1. double perovskite Ba2YSbO6 in No. 225, under +4.5% shear between [110] and [001]: vdW-DF3-opt1 calculated smallest valence-to-conduction band gap at the same k-point 3.921 eV
2. monoclinic PtSe2 in No. 14: rev-vdW-DF2 arithmetic mean of the Voigt and Reuss shear moduli 21.26 GPa, E_Hill 54.34 GPa, Poisson's ratio (Hill) 0.278
3. orthorhombic BaYb2NiO5 in No. 71, -0.75% strain applied along the [001] axis: r²SCAN average volume per atom 13.0 A^3/atom [expt.: unstrained BaYb2NiO5 (Immm): volume 13.11 Å³/atom (diffraction)]
4. orthorhombic Pd3Se2 in No. 63: PBEsol average DOS within approximately ±0.2 eV of the Fermi level 0.600 states/eV per atom
5. anatase TiO2 in I41/amd, -3% biaxial strain in the (001) plane: GW (G0W0 from PBE) calculated band gap 4.02 eV [expt.: unstrained TiO2 (anatase, I41/amd): band gap 3.28 eV (commercial powder, 9 m2/g)]
6. Ga5NSb4 in Imm2: LDA calculated band gap 0.00 eV
7. tetragonal Ge3C2 in No. 119, under 6 GPa: r2SCAN+rVV10 average volume per atom 13.3 A^3/atom
8. H3GaNF3 in Aem2: HSE06@PBE calculated smallest valence-to-conduction band gap at the same k-point 7.640 eV